{"compound": "Ir2Bi5O12", "space_group": "C2/m", "method": "r2SCAN", "volume [Å^3/atom]": 14.5}
{"compound": "LiCrC2O6", "space_group": "R-3", "method": "r2SCAN", "volume [Å^3/atom]": 9.0}
{"compound": "Ga3AgAs2Se2", "space_group": "P-4m2", "method": "r²SCAN+rVV10", "volume [Å^3/atom]": 23.5}
{"compound": "Hf3Nd2O8Cl2", "space_group": "Pbcn", "method": "r²SCAN+rVV10", "volume [Å^3/atom]": 15.8}
{"compound": "zinc pyroarsenate (Zn2As2O7)", "space_group": "C2/c", "method": "HSE06", "volume [Å^3/atom]": 12.4, "expt.": "volume = 12.13 Å³/atom (240 K, diffraction)"}
{"compound": "AlInSc2", "space_group": "Fm-3m", "method": "r2SCAN", "volume [Å^3/atom]": 20.8}
{"compound": "VCa2O4", "space_group": "Pbam", "method": "r²SCAN+U", "volume [Å^3/atom]": 11.9}
{"compound": "Ni3Fe7", "space_group": "C2/m", "method": "r2SCAN", "volume [Å^3/atom]": 11.5}
{"compound": "Nb3N2", "space_group": "Immm", "method": "r2SCAN", "volume [Å^3/atom]": 12.4}
{"compound": "B2 CoGa", "space_group": "Pm-3m", "method": "r2SCAN", "volume [Å^3/atom]": 11.7, "expt.": "volume = 11.92 Å³/atom (diffraction)"}
{"compound": "MgSr2H6", "space_group": "P-3m1", "method": "r2SCAN", "volume [Å^3/atom]": 12.1}
{"compound": "rock salt yttrium arsenide", "method": "r²SCAN+rVV10", "volume [Å^3/atom]": 24.4, "expt.": "volume = 24.21 Å³/atom (diffraction)"}
{"compound": "Sr3CaCl4F4", "space_group": "P4mm", "method": "r2SCAN", "volume [Å^3/atom]": 19.1}
{"compound": "OsCr3Ta4", "space_group": "Pmmm", "system": "spin polarisation off", "method": "r2SCAN", "volume [Å^3/atom]": 15.0}
{"compound": "potassium ozonide (KO3)", "space_group": "I4/mcm", "method": "r2SCAN", "volume [Å^3/atom]": 16.4, "expt.": "volume = 16.35 Å³/atom (diffraction)"}
{"compound": "Na2BO2(OH)", "space_group": "Pnma", "method": "r2SCAN", "volume [Å^3/atom]": 10.4, "expt.": "volume = 10.67 Å³/atom (diffraction)"}
{"compound": "BaAlH5", "space_group": "Pna21", "method": "r2SCAN", "volume [Å^3/atom]": 11.7}
{"compound": "Sc2Si", "space_group": "Pnma", "method": "r²SCAN+rVV10", "volume [Å^3/atom]": 20.3}
{"compound": "iron(II) selenate (FeSeO4)", "space_group": "Cmcm", "method": "HSE06", "volume [Å^3/atom]": 12.8}
{"compound": "zinc-blende ZnS", "space_group": "F-43m", "method": "r2SCAN", "volume [Å^3/atom]": 19.6, "expt.": "volume = 20.51 Å³/atom (diffraction)"}
{"compound": "zinc blende mercury sulfide", "method": "r2SCAN", "volume [Å^3/atom]": 26.0, "expt.": "volume = 25.05 Å³/atom (diffraction)"}
{"compound": "MnAg2GeS4", "space_group": "I-4", "method": "HSE06", "volume [Å^3/atom]": 22.5}
{"compound": "Pb2TeSe", "space_group": "R-3m", "method": "r2SCAN", "volume [Å^3/atom]": 32.1}
{"compound": "In4As3Te", "space_group": "I-42m", "method": "r²SCAN+rVV10", "volume [Å^3/atom]": 31.1}
{"compound": "Ru7Sc4Ge6", "space_group": "Im-3m", "method": "LDA", "volume [Å^3/atom]": 15.0}
{"compound": "MnVP", "space_group": "Pnma", "method": "r2SCAN", "volume [Å^3/atom]": 11.9}
{"compound": "alpha-sodium manganese dioxide", "method": "r2SCAN", "volume [Å^3/atom]": 10.7, "expt.": "volume = 10.70 Å³/atom (diffraction)"}
{"compound": "Nb3Tc2", "space_group": "P4/mmm", "method": "r²SCAN+rVV10", "volume [Å^3/atom]": 16.3}
{"compound": "LiHP2O6", "space_group": "C2/c", "method": "r2SCAN", "volume [Å^3/atom]": 11.8}
{"compound": "La2WO6", "space_group": "I-42m", "method": "PBE0", "volume [Å^3/atom]": 16.6, "expt.": "La2WO6 (Pmn21): volume = 15.04 Å³/atom (298 K, diffraction)"}
{"compound": "orthorhombic potassium magnesium chloride", "method": "r2SCAN", "volume [Å^3/atom]": 24.1}
{"compound": "Au8Ir", "space_group": "I4/mmm", "method": "r2SCAN", "volume [Å^3/atom]": 17.1}